When C10H8I2N2Pt (C2/c) at ambient pressure is measured, the volume is 13.24 Å³/atom (295 K, diffraction). We ran PET-OMat-S+D3(BJ) (machine-learned potential) on C10H8I2N2Pt (#15) (at 2 GPa) (remark: doubtful: it relaxed to a cell whose proportions differ from the given one's by over 8%) and found that its volume is 11.2 Å³/atom.
We ran r²SCAN on Mo4AlGeC2 (#187) and found that its volume is 13.3 Å³/atom.
We ran PBEsol on Mg4ZrScFe2Rh8 (#139) and found that its volume is 14.7 Å³/atom.
When BaPbTi2O6 (Amm2) (+0.8% uniaxial strain along [010]) is calculated with SCAN, the volume is 12.7 Å³/atom.
When AgSnSb (P3m1) is calculated with vdW-DF-C09 (remark: doubtful: it relaxed to a cell whose proportions differ from the given one's by over 8%), the volume is 25.0 Å³/atom.
When Mn2Ga3 (#164) (↑↓↑↓ spin stacking of (11-20) planes) is calculated with PBEsol, the volume is 14.6 Å³/atom.
We ran PBEsol on Sc4Pt2AuNi (R-3m) (at 8 GPa) and found that its volume is 16.3 Å³/atom.
When V2Co4PtGeSi4 (#107) (at 2.5 GPa) is calculated with PET-OMat-S (machine-learned potential), the volume is 11.9 Å³/atom.
We ran HSE06+D3 on C4H9NO4Se (#7) (at 3 GPa) and found that its volume is 8.6 Å³/atom.
When LaCdIn5 (#123) is calculated with r2SCAN+SOC, the volume is 27.1 Å³/atom.
We ran PET-OMat-S (machine-learned potential) on Cu2AlBSe4 (#40) and found that its volume is 19.8 Å³/atom.
We ran r2SCAN+D3(BJ) on ordered W0.5Mo0.5STe (#164) and found that its volume is 21.4 Å³/atom.
When Lu3InC (Pm-3m) is calculated with PET-MAD-S 1.6 (machine-learned potential), the volume is 21.3 Å³/atom.
We ran SOGGA11 on ZrIr2SiGe (#107) (-1.5% axial strain in the [001] direction) and found that its volume is 16.3 Å³/atom.
We ran r²SCAN on VHfCN (R3m) (+0.75% uniaxial strain along [1-100]) and found that its volume is 10.4 Å³/atom.
When Au6Si (P4/mmm) is calculated with BEEF-vdW, the volume is 18.7 Å³/atom.